Simulation summary

compound & space group & case & theory & remark & result & experiment \\
\hline
BaSnS3 & P63/mmc & - & HSE03 & - & calculated band gap 1.0 eV & - \\
LaB6 & Pm-3m & at 2.5 GPa & DFT-PBEsol & - & V/N 10 Å³ per atom & LaB6 (Pm-3m) at ambient pressure: volume = 10.26 Å³/atom (diffraction) \\
VSSe & - & sheet, +0.5% equibiaxial in-plane strain & DFT-PBE & - & average distance from each atom to its closest neighbor 2.387 angstrom; distance between the outermost atomic planes 3.167 angstrom; shortest V–neighbor distance in the first coordination shell 2.331 angstrom; longest V–neighbour distance in the first coordination sphere 2.532 angstrom & - \\
CdCl2-type CdBr2 & #166 & - & PBE+D3(BJ) & - & static k value 8 & static permittivity = 8.6 (293 K, at 500 kHz) \\
intermetallic ScCu2 & #139 & (001) biaxial strain, ε = -0.8% & DFT-PBE & - & unit-cell parameter a 3.288 angstrom; cell parameter along the c axis 8.435 angstrom; mass density 6.267 g/cm3; average distance from each atom to its closest neighbor 2.686 angstrom; shortest Sc–neighbor distance in the first coordination shell 2.749 angstrom; longest Sc–neighbour distance in the first coordination sphere 2.750 angstrom & - \\
NaInTe2 & I4/mcm & - & DFT-PBE & without LO-TO splitting & highest Γ-point phonon frequency 182 cm⁻¹ & - \\
Zr3GeO8 & Immm & - & SevenNet-l3i5 (machine-learned potential) & - & E_f -2.8 eV/atom & - \\
intermetallic Ni3Cu4 & #12 & uniaxial [010] strain of +1.5%, laterally clamped & DFT-PBEsol & - & magnetization M 0.0 μB per atom & - \\
silver oxide (Ag2O3) & #43 & -1% strain applied along the [001] axis & DFT-PBE & - & average electron effective mass 0.88 m₀ & - \\
Zn2SSe & P3m1 & - & DFT-PBEsol & - & unit-cell parameter a 3.881 angstrom; cell parameter along the c axis 6.379 angstrom; mass density 4.826 g/cm3; average distance from each atom to its closest neighbor 2.352 angstrom; shortest Se–neighbor distance in the first coordination shell 2.412 angstrom; longest Se–neighbour distance in the first coordination sphere 2.446 angstrom & - \\
intermetallic MgPb & #51 & -1% strain applied along the [010] axis & DFT-PBE & - & electronic DOS in a window of about ±0.2 eV centered on the Fermi energy 0.439 states/eV per atom; Fermi velocity averaged over the Fermi surface 10.63 10⁵ m/s; axial stress under uniaxial loading (tensile positive) -0.262 GPa & - \\
zinc tin selenide (ZnSnSe2) & #6 & - & DFT-PBE & - & average electron effective mass 0.26 m₀ & - \\
indium gallium aluminum phosphide (InGa3AlP5) & #160 & - & DFT-PBE & - & reciprocal of the direction-averaged inverse hole effective mass 0.268 m₀ & - \\
manganese tin nitride (MnSnN2) & #156 & - & rev-vdW-DF2 & - & magnetization M 0.6 μB per atom & - \\
Cu2Li2TeO6 & #12 & - & DFT-PBEsol & - & mass density 5.104 g/cm3; average distance from each atom to its closest neighbor 1.963 angstrom; unit-cell parameter a 5.698 angstrom; unit cell dimension b 8.601 angstrom; cell parameter along the c axis 5.372 angstrom; angle between the a and c axes of the conventional cell 115.7 deg & - \\
wurtzite InP & P63mc & +4.5% uniaxial strain along [0001], other dimensions held & GFN1-xTB (tight binding) & without LO-TO splitting & highest Γ-point phonon frequency 315 cm⁻¹ & unstrained InP (zinc blende (B3), F-43m): highest zone-centre phonon = 306.9 cm⁻¹ (confocal micro-Raman) \\
SnGeO4 & #30 & (001) biaxial strain, ε = +1.5% & DFT-r2SCAN & - & unit-cell parameter a 5.082 angstrom; unit cell dimension b 4.626 angstrom; cell parameter along the c axis 5.468 angstrom; mass density 6.596 g/cm3; average distance from each atom to its closest neighbor 1.910 angstrom; shortest O–neighbor distance in the first coordination shell 1.877 angstrom & - \\
potassium yttrium sulfide (KYS2) & #166 & +1% strain applied along the [11-20] axis & PET-OMat-S (machine-learned potential) & - & V/N 26 Å³ per atom & unstrained KYS2 (R-3m): volume = 25.54 Å³/atom (293 K, diffraction) \\
GeBi2SeTe3 & - & sheet & optB88-vdW & doubtful & electron affinity χ 4.3 eV & - \\
CrMnSb2 & P-3m1 & - & DFT-PBE & - & electronic DOS in a window of about ±0.2 eV centered on the Fermi energy 0.584 states/eV per atom; Fermi velocity averaged over the Fermi surface 4.402 10⁵ m/s; near-E_F spin polarization 11.61 %; highest spin moment of any atom 3.078 Bohr magnetons & - \\
SnCO4 & #82 & - & GW (G₀W₀@PBE) & - & calculated min. direct gap 5.259 eV & - \\
scandium cobalt carbide (Sc3CoC4) & #71 & -3% strain applied along the [100] axis & DFT-r2SCAN & - & unit-cell parameter a 3.337 angstrom; unit cell dimension b 4.361 angstrom; cell parameter along the c axis 12.02 angstrom; mass density 4.593 g/cm3; average distance from each atom to its closest neighbor 1.865 angstrom; shortest Sc–neighbor distance in the first coordination shell 2.343 angstrom & Sc3CoC4 (high-temperature orthorhombic, Immm): a = 3.395, b = 4.375, c = 11.997 Å (single crystal, 300 K, single-crystal X-ray diffraction, on the paper's own axes) \\
tantalum zirconium nitride (TaZrN2) & #123 & - & DFT-PBEsol & - & mass density 11.28 g/cm3; average distance from each atom to its closest neighbor 2.227 angstrom; unit-cell parameter a 3.150 angstrom; cell parameter along the c axis 4.453 angstrom; Zr-site bond length averaged over the 6 nearest neighbours 2.227 angstrom & - \\
InAs & P63mc & on the lattice of InP & DFT-PBE & - & VRH shear modulus G 23.03 GPa; VRH Young's modulus 63.00 GPa; C11 112.9 GPa; C12 69.25 GPa; C13 54.45 GPa; C33 133.7 GPa & unstrained InAs (F-43m): shear modulus = 28 GPa, Young's modulus = 74 GPa \\